DFT results

With r2SCAN, for the best-conducting or the mean polarisation, we obtain for orthorhombic Li-Ca-Cd compound LiCaCd [Imma] a lowest plasmon energy (best-conducting or mean polarization) of 9.49 eV.
With a learned potential, quasi-harmonic to first order, on a structure that the potential relaxed and DFT didn't, we obtain for orthorhombic yttrium carbide (YC) [Pnma] a linear thermal expansion coefficient α$_c$ at 300 K calculated with a machine learning interatomic potential of 12.1 ×10⁻⁶ K⁻¹.
Calculations on hexagonal BaTiSi$_3$O$_9$ [P6$_3$] with r2SCAN+rVV10 yield a mean atomic volume of 14.0 Å³/atom. Measurements on BaTiSi3O9 (P-6c2) find a volume of 13.31 Å³/atom (diffraction).
Calculations on orthorhombic yttrium copper magnesium sulfide (YCuMgS$_3$) [Cmcm] with DFT (r2SCAN) yield a volumetric mass density of 4.17 g cm⁻³, a ΔE vs. competing phases of 54 meV/atom and a crystal binding energy relative to isolated atoms of 4.67 eV/atom.
With DFT (r2SCAN), we obtain for Li2CaN2 [I4/mmm] a volumetric mass density of 2.85 g cm⁻³ and a crystal binding energy relative to isolated atoms of 3.40 eV/atom.
With r2SCAN+rVV10, we obtain for cubic sodium indium gallium fluoride (NaIn$_2$GaF$_6$) [Fm-3m] a volumetric mass density of 5.00 g cm⁻³, a ΔE vs. competing phases of 36 meV/atom and a crystal binding energy relative to isolated atoms of 4.01 eV/atom.
Calculations on hexagonal Zr$_3$AsSe$_3$ [P6$_3$/m] with PBEsol, harmonic yield a lowest Γ-point optical phonon frequency (PBEsol, negative if imaginary) of 74 cm^-1, a highest zone-centre vibrational frequency in PBEsol neglecting LO–TO splitting of 263 cm^-1, a lowest cell-doubling zone-boundary phonon frequency from PBEsol (imaginary frequencies given as negative) of 28 cm^-1, a GGA-PBEsol frequency of the leading phonon instability (negative, 0 if absent) of 0 cm^-1, a PBEsol highest phonon frequency ω$_{max}$ of 270 cm^-1 and a PBEsol mean phonon frequency ⟨ω⟩ of 164 cm^-1.
With r2SCAN+rVV10, we obtain for rhombohedral magnesium thallium arsenide (MgTlAs) [R-3m] a formation energy per atom of -0.43 eV/atom.